DFT results

Compound  Symmetry  System  Theory  Remark  Result  measured
V$_{2}$Fe  P$\bar{3}$m1, trigonal  -  SevenNet-l3i5 (machine-learned potential)  -  formation energy -0.15 eV atom⁻¹  -
C$_{13}$H$_{12}$N$_{2}$O$_{2}$  P$\bar{1}$, triclinic  under 2 GPa  rVV10  -  softest optical mode frequency at q = 0 (negative if unstable) 64.42 cm⁻¹  -
Sc$_{5}$In$_{4}$Ga  P4/mmm, tetragonal  -  OFR2  doubtful: it includes the strain energy of another functional's geometry  formation energy -0.52 eV atom⁻¹  -
C18H12N4  P-1  at 2 GPa  rVV10  -  volume 9.4 Å³ per atom  C18H12N4 (P-1) at ambient pressure: volume = 11.19 Å³/atom (295 K, diffraction)
Sr$_{2}$PdAg  P4/mmm, tetragonal  -  SCAN  -  calculated band gap 0.00 eV  -
NaHg  Pm$\bar{3}$m, cubic  under 4 GPa  r²SCAN  -  volume 21.6 Å³ per atom  NaHg (Cmcm) at ambient pressure: volume = 25.26 Å³/atom (diffraction)
Co  Im$\bar{3}$m, cubic  -  rSCAN  -  DOS near E$_{F}$ (about ±0.2 eV) 0.977 states/eV per atom; ⟨v$_{F}$⟩ 4.804 10⁵ m/s; spin polarisation of the electronic states near the Fermi level -72.86 %; largest local spin magnetic moment μ$_{spin}$ 1.959 Bohr magnetons  Co (Im-3m): ordered moment = 1.7 μB (film, for Co)
Ba$_{5}$Mg  P4/mmm, tetragonal  -  PBEsol  -  shear sound speed (polycrystalline) 1.287 km s⁻¹; θ$_{D}$ from elastic constants 113.6 K  -
SrCa$_{2}$YTe$_{4}$  P2/m, monoclinic  -  BEEF-vdW  -  calculated band gap 0.00 eV  -
BaPbHf$_{2}$O$_{6}$  Pmm2, orthorhombic  shear strain of +4.5% between the [001] and [010] directions  vdW-DF-cx  -  effective mass of electrons 0.93 m_0  -
V$_{3}$Al  P4/mmm, tetragonal  -  PBEsol  -  DOS near E$_{F}$ (about ±0.2 eV) 0.898 states/eV per atom; ⟨v$_{F}$⟩ 2.229 10⁵ m/s; total energy with respect to the P63/mmc structure -66.22 meV atom⁻¹  -
Sc$_{4}$Po$_{3}$Te  Pm$\bar{3}$m, cubic  -  HISS  -  bulk elastic modulus 64 GPa  -
NiGe  C2/m, monoclinic  -  r²SCAN  -  shortest Ge–X distance (X in the first shell) 2.374 angstrom; longest Ge–neighbour distance in the first coordination sphere 2.488 angstrom  -
TiPdNi$_{2}$Ge$_{2}$  P4mm, tetragonal  -  HISS  -  calculated band gap 0.00 eV  -
NiSnCl$_{6}$  R$\bar{3}$, rhombohedral  -  optB88-vdW  -  largest local spin magnetic moment μ$_{spin}$ 1.382 Bohr magnetons  -
Ti$_{6}$Co$_{5}$Ir  Immm, orthorhombic  ε_[010] = +1%, uniaxial  HSE06  -  DOS near E$_{F}$ (about ±0.4 eV) 0.385 states/eV per atom; spin polarisation of the electronic states near the Fermi level 58.21 %; largest local spin magnetic moment μ$_{spin}$ 1.817 Bohr magnetons; energy difference ΔE with respect to the unstrained lattice 1.014 meV atom⁻¹; longitudinal stress in uniaxial tension (+) or compression (−) 2.306 GPa  -